{"formula": "CuPbGeAs3", "sg": "P1", "xc": "r²SCAN+rVV10", "DOS near EF (about ±0.4 eV) [states/eV per atom]": 0.177}
{"formula": "Te", "sg": "R-3", "case": "external pressure of 1.5 GPa", "xc": "GGA-PBEsol", "calculated direct band gap [eV]": 0.556, "experiment": "Te (P3121) at ambient pressure: band gap 0.33 eV"}